DFT results

| formula | space group | system | theory | remark | result | expt. |
|---|---|---|---|---|---|---|
| CoCu₄ | C2/m | - | r²SCAN+SOC | - | density of states within about 0.4 eV of the Fermi level 0.410 states/eV per atom; largest spin moment on one atom 1.876 μB; largest orbital moment on one atom, in size 0.076 μB | - |
| Ag₂CsF₆Rh | R3̄ | -0.8% axial strain in the [112̄0] direction | HSE06 | - | theoretical band gap 3.93 eV | - |
| AgIrS₂ | P3̄m1 | - | HSE06 | - | theoretical smallest direct gap 1.654 eV; hole mass (harmonic mean over directions) 0.425 m_e | - |
| ZrS2 | R-3m | -1.5% biaxial strain in the (0001) plane | LDA | - | theoretical smallest direct gap 1.499 eV | - |
| HfTiGe2O8 | Cmmm | - | LDA | - | theoretical band gap 1.31 eV | - |
| CsFr₃H₄Pt₂ | Amm2 | - | PBEsol | - | lowest optical phonon at the zone centre (negative if imaginary) 20.32 cm⁻¹ | - |
| BeCd₂MgTe₄ | P4̄2m | - | r2SCAN | - | static dielectric constant 9.5 | - |
| ordered Ba₂AuAs₀.₅P₀.₅ | P2/m | - | AM05 | - | theoretical smallest direct gap 0.649 eV | - |
| Te2Se | P63mc | +3% uniaxial strain along [1-100], other dimensions held | rVV10 | without LO-TO splitting | highest zone-center phonon frequency 173 cm-1 | - |
| AgHfS₄Sc | Imma | - | HSE06 | - | theoretical smallest direct gap 1.559 eV | - |
| BCr₂In | P6₃/mmc | - | HSE06 | doubtful | lowest optical phonon at the zone centre (negative if imaginary) 59.11 cm⁻¹ | - |
| YHBrI | P63mc | +2% uniaxial strain along [0001] | PET-OMAD-S+D3(BJ) (machine-learned potential) | - | volume 22.6 Å³/atom | - |
| Rb2Li2SnO4 | C2/m | - | r2SCAN | without LO-TO splitting | highest zone-center phonon frequency 648 cm-1 | - |
| MgPdSn | F4̄3m | - | MS-B86bl | - | density of states within about 0.2 eV of the Fermi level 0.425 states/eV per atom; mean Fermi velocity 10.02 10⁵ m/s | - |
| GeSi7 | P-4m2 | +4.5% biaxial strain in the (001) plane, other dimensions held | r2SCAN | - | energy relative to the unstrained cell 52.10 meV/atom; mean in-plane stress, positive in tension 8.308 GPa | - |
| Mg₂Y | I4/mmm | - | r2SCAN | - | volume 25.9 Å³/atom | Mg2Y (P63/mmc): volume = 25.47 Å³/atom (diffraction) |
| ordered Ca₃In₀.₅Ga₀.₅O | Fm3̄m | - | MACE-MPA-0 (machine-learned potential) | - | elastic Debye temperature 353.3 K | - |
| AsBi₂Mg₄O₁₂P | Amm2 | - | PBEsol+D3(BJ) | doubtful | hole mass (harmonic mean over directions) 2.157 m_e | - |
| GeTiY | P4/nmm | - | optB88-vdW | - | density of states within about 0.2 eV of the Fermi level 1.057 states/eV per atom | - |
| AlB4P3As2 | R3m | at 6 GPa | HSE06 | - | theoretical smallest direct gap 2.273 eV | - |
| CoRh4Al5 | P4/m | - | MACE-MPA-0 (machine-learned potential) | - | volume 13.2 Å³/atom | - |
| ordered Ba₀.₅Sr₀.₅ZnSi₀.₅Sn₀.₅ | P3m1 | - | vdW-DF2 | - | density of states within about 0.2 eV of the Fermi level 0.251 states/eV per atom | - |
| Ni₆SbSi | P4/mmm | - | HSE06 | - | elastic constant C33 296.5 GPa; elastic constant C44 98.35 GPa; Poisson's ratio (Hill average) 0.322; longitudinal speed of sound in a polycrystal 5.912 km/s; transverse speed of sound in a polycrystal 3.032 km/s; elastic Debye temperature 449.0 K | - |
| BaLu₃ | P4/mmm | - | LDA | doubtful: it includes the strain energy of another functional's geometry | formation energy 0.24 eV/atom | - |